When Ba4PoS3 in C2/m is calculated with r2SCANh, the calculated band gap is 2.32 eV.
When Zr4C2SCl3 in P-3m1 is calculated with r2SCAN meta-GGA, the calculated band gap is 0.00 eV.
We ran r2SCAN meta-GGA on Ti2BC in Pmma and found that its calculated band gap is 0.00 eV.
When Ag16Cd7SnSi8Se24S8 in Cm is calculated with HSEsol, the calculated band gap is 1.63 eV.
When ZnBeSe2 in Pm is calculated with HSE06 hybrid DFT, the calculated band gap is 3.15 eV.
When Sr4SiSe2 in I-42d (start: r²SCAN) is calculated with GW (G0W0 from r2SCAN), the calculated band gap is 1.69 eV.
We ran HSE06 hybrid DFT on ThTe2 in Pnma and found that its calculated band gap is 0.59 eV.
We ran HSE06 hybrid DFT on La2MgZrO6 in P21/c and found that its calculated band gap is 5.94 eV.
We ran HSE06 hybrid DFT on Ga8Se9 in P3m1 and found that its calculated band gap is 1.53 eV.
When CsCu2NbO4 in I4/mcm is calculated with r2SCAN meta-GGA, the calculated band gap is 2.49 eV.
When BiRuS in P21/c is calculated with HSE06 hybrid DFT, the calculated band gap is 1.02 eV.
We ran r2SCAN+rVV10 on HgGa2S3Cl2 in Amm2 and found that its calculated band gap is 2.27 eV.
When LiScSiO4 in Pnma is calculated with HSE06 hybrid DFT, the calculated band gap is 6.66 eV.
We ran HSE06 hybrid DFT on Rb2CaHfO4 in Pbcm and found that its calculated band gap is 5.55 eV.
We ran HSE06 hybrid DFT on PdPt3Sn4S4 in P-1 and found that its calculated band gap is 0.88 eV.
We ran HSE06 hybrid DFT on pyrochlore holmium titanate (remark: 4f levels left out) and found that its calculated band gap is 4.48 eV.
When AcVO4 in I41/a is calculated with HSE06 hybrid DFT, the calculated band gap is 4.88 eV.
We ran r2SCAN meta-GGA on CaIrO3 in R-3 and found that its calculated band gap is 0.00 eV. Experimentally, CaIrO3 (post-perovskite, Cmcm) has a band gap of 0.34 eV (resistivity).
When Mg6Ga2As2Se5 in R-3m is calculated with r2SCAN+rVV10, the calculated band gap is 0.49 eV.
When TcSi in Pm-3m is calculated with r2SCAN meta-GGA, the calculated band gap is 0.00 eV.
When In5O5(OH)Cl4 in P21/m is calculated with G0W0 with spin-orbit coupling, the calculated band gap is 3.74 eV.
We ran HSE06 hybrid DFT on LuZnBe(PO4)F4 in Cm and found that its calculated band gap is 6.53 eV.
We ran GW (G0W0 from r2SCAN) on V2MoO8 in Cmm2 (start: r²SCAN) and found that its calculated band gap is 2.19 eV.
We ran HSE06 hybrid DFT on double perovskite Ba2CaTeO6 and found that its calculated band gap is 5.22 eV.
We ran r2SCAN meta-GGA on Zn2(NH2)F3 in Cmcm and found that its calculated band gap is 3.74 eV.
We ran HSE06 hybrid DFT on Rb8Hg4AlVSi2Te16 in P-42m and found that its calculated band gap is 1.29 eV.
We ran DD-r2SCANH on (N2O)(CF4)2(PF5)5 in R3m and found that its calculated band gap is 11.95 eV.
When InSbO3 in R-3 is calculated with HSE06 hybrid DFT, the calculated band gap is 4.08 eV.
We ran r2SCAN+U on Sr2CrGeO6 in Fm-3m and found that its calculated band gap is 0.35 eV.
We ran DFT (PBEsol) on ThFe4P12 in Im-3 and found that its calculated band gap is 0.52 eV.
When LaNiGa3 in I4mm is calculated with r2SCAN meta-GGA, the calculated band gap is 0.00 eV.
We ran HSE06 hybrid DFT on Ba3Sc4O9 in R-3m and found that its calculated band gap is 4.98 eV.